Calculations on α-SrSi$_{2}$ with PET-OMAD-S (machine-learned potential) yield a shear modulus (Hill average) of 30.95 GPa, a Young's modulus (Hill average) of 78.85 GPa, an elastic constant C11 of 83.89 GPa, an elastic constant C12 of 45.30 GPa, an elastic constant C44 of 42.48 GPa and a Poisson's ratio (Hill average) of 0.274. Calculations on CoPtNi (P3m1) (-0.75% uniaxial strain along [11-20]) with EAM (force field) yield a volume of 12.2 Å³/atom. Calculations on orthorhombic Mo$_{2}$C (uniaxial strain ε = +3% along [100]) with PET-MAD-S 1.6 (machine-learned potential) yield a volume of 12.5 Å³/atom. Measurements on unstrained Rh2CuSn (Fm-3m) find a volume of 14.51 Å³/atom (diffraction). Calculations on L21 Rh$_{2}$CuSn (biaxially strained by +2.4% in the (001) plane) with r²SCAN yield a volume of 14.9 Å³/atom. Calculations on Zn$_{3}$InGaO$_{6}$ (R3m) (+3% [0001] uniaxial strain, lateral dimensions fixed) with PBE yield a calculated smallest direct gap of 0.803 eV. Calculations on Mg$_{2}$ZnO$_{3}$ (P$\bar{3}$m1) (-3.6% [0001] uniaxial strain, lateral dimensions fixed) with BLYP yield an energy relative to the unstrained cell of 13.30 meV/atom and a uniaxial stress, positive in tension of -11.56 GPa. Calculations on ScBiO$_{4}$ (I$\bar{4}$) with PBEsol0 yield a calculated band gap of 4.72 eV. With PW91, we obtain for ordered Zr$_{0.25}$Ti$_{0.75}$O$_{2}$ (C222) (biaxially strained by +2.4% in the (010) plane) a mean electron mass of 0.63 m_e. With LDA, we obtain for Pb$_{2}$CGe (Cm) (biaxially strained by -2% in the (100) plane) (remark: doubtful) a density of states within about 0.4 eV of the Fermi level of 0.314 states/eV per atom. With PET-MAD-S 1.6 (machine-learned potential), we obtain for NbMoN$_{2}$ (P$\bar{3}$m1) (biaxially strained by -2% in the (0001) plane) an energy relative to the unstrained cell of 13.97 meV/atom and a mean in-plane stress, positive in tension of -11.29 GPa. With r²SCAN, we obtain for ordered GeHf$_{0.5}$Ti$_{0.5}$O$_{3}$ (Pmm2) (remark: doubtful: it includes the strain energy of another functional's geometry) an energy of formation of -2.42 eV/atom. With PET-MAD-S 1.6 (machine-learned potential), we obtain for CaZn$_{2}$PAs (P2/m) a lowest optical phonon at the zone centre (negative if imaginary) of -44.16 cm⁻¹. With PBE, we obtain for ordered Si$_{2.5}$Ge$_{0.5}$N$_{4}$ (Pm) (biaxially strained by +3% in the (001) plane) a hole mass (harmonic mean over directions) of 1.068 m_e and a mean in-plane stress, positive in tension of 11.93 GPa. With PBE+D3(BJ), we obtain for ordered MoS$_{0.75}$SeTe$_{0.25}$ (Cm) (uniaxial strain ε = -0.8% along [010]) a hole mass (harmonic mean over directions) of 1.031 m_e, an energy relative to the unstrained cell of 0.778 meV/atom and a uniaxial stress, positive in tension of -1.511 GPa. With revPBE+D3(BJ), we obtain for ordered ZnSe$_{0.25}$S$_{0.75}$ (P$\bar{4}$3m) a volume of 19.9 Å³/atom. Calculations on Li$_{2}$ScTiRh$_{4}$ (R$\bar{3}$m) with PET-OMat-S (machine-learned potential) yield an elastic constant C44 of 51.37 GPa. As measured, HfSi (Pnma) has a volume of 16.97 Å³/atom (diffraction). Calculations on FeB-type HfSi (Pnma) with SevenNet-0 (machine-learned potential) yield a volume of 17.2 Å³/atom. With PBEsol, we obtain for NaLiW2O4 (C2/m) a volume of 10.0 Å³/atom. With PBEsol, we obtain for K$_{3}$Mo$_{2}$O$_{7}$Br (P6$_{3}$/mmc) a hole mass (harmonic mean over directions) of 6.997 m_e. Calculations on ScGa2AlO6 (R3) with PBE yield a mean electron mass of 0.36 m_e. With LDA, we obtain for SrTi$_{2}$PbO$_{6}$ (P4/mmm) (pressure: 2 GPa) a volume of 11.5 Å³/atom. Calculations on Ta2NbPS10 (Pmm2) with LDA (remark: doubtful: the cell's symmetry or starting geometry may have kept it from a lower structure) yield a volume of 20.9 Å³/atom. With optB88-vdW, we obtain for NbO$_{2}$ (I4$_{1}$/amd) a density of states within about 0.2 eV of the Fermi level of 0.264 states/eV per atom. With PBEsol+SOC, we obtain for a sheet of HfTaSe4 (-3% biaxial strain in its plane) a calculated band gap of 0.00 eV. With MACE-MPA-0 (machine-learned potential), we obtain for rock-salt CsBr (Fm$\bar{3}$m) ((001)-plane biaxial strain: -4.5%, cell clamped out of plane) an energy relative to the unstrained cell of 21.80 meV/atom and a mean in-plane stress, positive in tension of -1.873 GPa. With PBEsol, we obtain for wurtzite SiGe (P63mc) a density of 3.939 g/cm³, a mean distance to the nearest neighbour of 2.394 Å, a lattice constant a of 3.901 Å, a lattice constant c of 6.443 Å and a shortest distance from Si to another atom of 2.394 Å. With PBE+D3(BJ), we obtain for Al$_{6}$P$_{2}$As$_{3}$Sb (Cm) (+1.6% [001] uniaxial strain, lateral dimensions fixed) a mean electron mass of 0.16 m_e. Calculations on ordered TiGa$_{0.5}$Al$_{0.5}$ (Cmmm) (+1.5% [010] uniaxial strain, lateral dimensions fixed) with PBEsol yield a density of states within about 0.2 eV of the Fermi level of 0.855 states/eV per atom, a mean Fermi velocity of 3.197 10⁵ m/s, an energy relative to the unstrained cell of 1.895 meV/atom and a uniaxial stress, positive in tension of 2.731 GPa. Calculations on AgTiS$_{2}$ (R3m) (at the lattice parameters of AgZrS$_{2}$) with r²SCAN yield a net moment of 0.25 μB/atom. With PBE0@PBE, we obtain for ZnGaS$_{2}$Cl (P2/m) a calculated band gap of 2.47 eV. Experiment gives LiZnN (F-43m) a volume of 9.67 Å³/atom (diffraction). Calculations on LiZnN (P4/nmm) with LDA yield a volume of 9.8 Å³/atom. Calculations on HfTa$_{2}$CN$_{2}$ (P3m1) with AM05 yield a density of states within about 0.2 eV of the Fermi level of 0.364 states/eV per atom.